Calculated properties

At the DFT-PBE level, BInO₂ in No. 4 shows a density of 3.48 g/cm³, an energy above competing phases of 58 meV/atom and a cohesive energy of 5.47 eV/atom.
At the r2SCAN+rVV10 level, Cl₃InMg in No. 167 shows a density of 3.39 g/cm³, an energy above competing phases of 22 meV/atom and a cohesive energy of 3.40 eV/atom.
At the DFT-HSE06 level, AlCl₆Li₃ in No. 146 shows a magnetic moment of 0.00 μB per atom.
At the optB86b-vdW level, LiN₂Ta in No. 141 shows a density of 8.94 g/cm³ and an energy above competing phases of -63 meV/atom.
According to r2SCAN with independent particles and r2SCAN's gap, at 589 nm, Li₂RbSb in No. 59 (gap: own, wavelength: 589, thickness: 500) has a refractive index at 589 nm of 3.06 and a birefringence at 589 nm of 0.263.
According to DFT-HSE06, BaGe₃O₉Sn in No. 188 has a computed least direct gap of 5.06 eV.
At the isotropic Eliashberg theory in r2SCAN level, AgHPd in No. 160 shows a superconducting temperature by isotropic Eliashberg theory in r2SCAN of 0.1 K.
According to DFT-HSE06, chalcopyrite MgN₂Si has a volume of 10.5 Å³ per atom.
At the r2SCAN+rVV10 level, Br₃I₃Na in No. 2 shows a volume of 35.0 Å³ per atom.
At the r2SCAN+rVV10 level, B₂Ir₃U in No. 191 shows a volume of 13.4 Å³ per atom. As measured, it has a volume of 13.24 Å³/atom (diffraction).
At the r2SCAN, of the electrons alone, at long wavelengths level, Ruddlesden–Popper Ba₃O₇Sn₂ shows a refractive index of 2.030 and a birefringence of 0.011.
At the r2SCAN+rVV10 level, AgScTe₂ in No. 164 shows a computed band gap of 0.41 eV.